crystal  symmetry  case  theory  remark  calculated Eg (direct) [eV]  measured
AlB3P4  Pmm2  -  HSEsol  -  0.808  -
Ba2TiSnO6  P4/mmm  at 9 GPa  DFT (PBE)  -  2.152  -
monoclinic Ge₁₅Si  No. 6  -  PBE0  -  1.307  -
monoclinic GeSiO₄  No. 4  at 6 GPa  DFT (PBE)  -  4.178  -
LaLuGa2O6  P4/mmm  -  DFT (r2SCAN)  -  3.753  -
cubic barium zirconium oxide  -  +2% biaxial strain in the (110) plane  AM05  -  3.106  unstrained BaZrO3 (cubic perovskite, Pm-3m): smallest direct gap 4.86 eV (UV-visible transmittance)
HgCd3S2Se2  P3m1  -  HSE06@PBE  -  1.089  -
tetragonal SnPb₄S₃Te₂  No. 107  -  hybrid DFT (HSE06)  doubtful: the step to a band edge, which was taken from another method's bands, may not hold here  0.307  -
orthorhombic CdCsClI₂  No. 47  -1% biaxial strain in the (010) plane  r2SCAN+D3(BJ)  -  2.147  -
hexagonal CdK₆Te₄  No. 186  -  HSE06@PBE  -  2.314  band gap 2.51 eV (powder, optical)
orthorhombic Al₃Ga₂Sb₅  No. 44  -2.25% biaxial strain in the (100) plane  rSCAN  -  1.103  -
Ca3BiCl3  Pm-3m  -  GW (G₀W₀@PBEsol)  -  3.294  -
CsCl-type caesium iodide  No. 221  at 3 GPa  GW (G₀W₀@LDA)  -  5.816  CsI (Pm-3m) at ambient pressure: band gap 6.2 eV
rhombohedral RbO₃Br  No. 160  -  DFT (LDA)  -  3.933  -
fluorite cadmium difluoride  -  on the lattice of CaF2  GW (G₀W₀@PBE)  -  5.881  unstrained CdF2 (Fm-3m): smallest direct gap 8.4 eV
hexagonal CuAuRb₆O₂  No. 187  -  r2SCAN0  -  2.955  -
ScTaO4  Cmc21  at 6 GPa  DFT (r2SCAN)  -  4.346  -
Na2Hf3Cl8  R3m  -  HSEsol  -  1.125  -
orthorhombic Zr₂SrBaO₆  No. 25  -  DFT (PBE)  -  3.552  -
monoclinic titanium(IV) oxide (TiO₂)  No. 14  on the lattice of ZrO2  PW91+U  -  2.896  unstrained TiO2 (anatase, I41/amd): smallest direct gap 3.5 eV
hexagonal Mo₃WS₈  No. 187  +1.5% uniaxial strain along [11-20], other dimensions held  PBE+D3(BJ)  -  1.480  -
HT-clinoenstatite magnesium metasilicate  -  +1% uniaxial strain along [001]  SCAN  -  5.203  unstrained MgSiO3 (enstatite, Pbca): band gap 8.8 eV (300 K, normal-incidence specular reflectance)
monoclinic GaScSi₂O₇  No. 5  -  DFT (PBEsol)  -  4.149  -
InScN2  P3m1  -1% biaxial strain in the (0001) plane  PBE0  -  3.228  -